Cs2MoCl6 (space group Fm-3m); MACE-MPA-0 (machine-learned potential); bulk modulus: 6 GPa
B1 SrTe; PBEsol0; theoretical band gap: 3.09 eV; vs observed: smallest direct gap = 3.6 eV (optical spectroscopy)
ScInAl$_2$O$_6$ (space group P-3m1, No. 164), 9 GPa; TPSS; hole mass (harmonic mean over directions): 1.545 m_e
Tl$_2$TeCl$_6$ (space group Fm-3m, No. 225), -0.75% (001) biaxial strain; PW91; theoretical smallest direct gap: 2.420 eV
Zr$_2$Ni$_8$AgGa (space group R3m, No. 160); PBEsol; density of states within about 0.4 eV of the Fermi level: 0.775 states/eV per atom
Co2FeGa (space group Fm-3m); LDA; density of states within about 0.2 eV of the Fermi level: 0.396 states/eV per atom; mean Fermi velocity: 4.634 10⁵ m/s; spin polarisation near the Fermi level: 13.22 %; largest spin moment on one atom: 2.614 μB
ZrTaSi2 (space group Pmm2), at 2.5 GPa; PBE; density of states within about 0.4 eV of the Fermi level: 0.479 states/eV per atom
MgNiPCl (space group I-4m2, No. 119); WC; theoretical band gap: 0.00 eV
La4Y2O9 (space group C2/m), +3% biaxial strain in the (001) plane; PBE (remark: doubtful); electron effective mass: 1.70 electron masses
Sr2RuFeO6 (space group P4/mmm); HSEsol; magnetic moment: 0.52 μB per atom
ZnCl$_2$ (space group R-3m, No. 166); PBE+D3(BJ); volume: 21.3 Å³ per atom; vs observed: ZnCl2 (P21/c): volume = 25.10 Å³/atom (diffraction)
TiO2 (space group Pnma), +1.5% biaxial strain in the (010) plane; MACE-MPA-0 (machine-learned potential) (remark: doubtful); energy relative to the unstrained cell: 4.726 meV/atom; mean in-plane stress, positive in tension: 2.857 GPa